Computed values

| Compound | Space group | System | Theory | Remark | Result | observed |
|---|---|---|---|---|---|---|
| W3S8O | #65 | pressure: 2 GPa | DFT (PBEsol) | - | average volume per atom 25.4 Å³ per atom | - |
| Ti2Pt2GeSi | #115 | - | DFT (PBEsol) | - | single-crystal elastic constant C13 143.8 GPa; single-crystal elastic constant C33 235.4 GPa; single-crystal elastic constant C44 91.02 GPa; Poisson's ratio νH in the Hill approximation 0.325; vL (polycrystal) 5.270 km s⁻¹; polycrystalline transverse sound velocity 2.685 km s⁻¹ | - |
| Hf2ZrC2 | #166 | - | DFT (PBEsol) | - | DOS near EF (about ±0.2 eV) 0.448 states/eV per atom; shear modulus (VRH average) 80.33 GPa; isotropic Young's modulus in the Voigt–Reuss–Hill (VRH) scheme 206.8 GPa; single-crystal elastic constant C11 375.4 GPa; single-crystal elastic constant C12 81.56 GPa; single-crystal elastic constant C13 63.59 GPa | - |
| TaMoVCrC2 | #99 | - | vdW-DF3-opt1 | - | average volume per atom 11.3 Å³ per atom | - |
| Ni5Ge | #65 | - | vdW-DF-cx+SOC | - | magnetization M 0.11 Bohr magnetons per atom | - |
| Hf2Se4BrCl3 | P1 | - | HSE06+D3(BJ) | - | effective mass of electrons 0.95 m_e | - |
| BeCdO2 | #122 | pressure: 12 GPa | GW (G0W0@r2SCAN) | - | computed lowest direct band-gap energy E_dir 3.454 eV | - |
| TlGeP | #156 | - | DFT (PBEsol) | without LO-TO splitting | ω_max(Γ) 346 cm-1 | - |
| Mg5SSe4 | #139 | -0.75% biaxial strain parallel to (001) | DFT (PBEsol) | - | strain energy Es 1.090 meV atom⁻¹; average in-plane stress (σxx + σyy)/2 (tensile > 0) -1.161 GPa | - |
| Cd2Hg2ZnSe5 | R3m | -1.2% biaxial strain in the (10-10) plane | PET-OMat-S (machine-learned potential) | - | average volume per atom 28.6 Å³ per atom | - |
| PbSe2 | #205 | - | PET-OMAD-S (machine-learned potential) | - | average volume per atom 30.4 Å³ per atom | - |
| LaRuRhP2 | #119 | - | r2SCAN meta-GGA | - | average volume per atom 17.9 Å³ per atom | - |
| RuIr2Si2 | P-3m1 | - | r2SCAN+rVV10 | - | average volume per atom 14.0 Å³ per atom | - |
| CuAl | #59 | - | EAM (force field) | doubtful: it relaxed to a cell whose proportions differ from the given one's by over 8% | average volume per atom 14.5 Å³ per atom | CuAl (C2/m): volume 14.03 Å³/atom (diffraction) |
| YGaCu2Te4 | P2/m | - | r2SCAN meta-GGA | - | computed VBM–CBM gap 0.00 eV | - |
| Rh2AlSi2 | P-3m1 | on the lattice of Ni2AlSi2 | OFR2 | - | computed VBM–CBM gap 0.00 eV | - |